Calculated properties

| Crystal | Space group | Case | Functional | Independent-particle refractive index in the long-wavelength limit | Independent-particle birefringence Δn in the long-wavelength limit | expt. |
|---|---|---|---|---|---|---|
| wurtzite-stannite Cu2CdSiSe4 | - | gap: own, wavelength: 589, thickness: 500 | r2SCAN with independent particles and r2SCANh's gap, at long wavelengths | 2.709 | 0.063 | - |
| kesterite Cu2ZnGeS4 | I-4 | gap: G0W0, wavelength: 248, thickness: 500 | r2SCAN+rVV10 with independent particles and G0W0's gap, at long wavelengths | 2.80 | 0.016 | refractive index = 2.65 (at 886 nm, variable-angle spectroscopic ellipsometry) |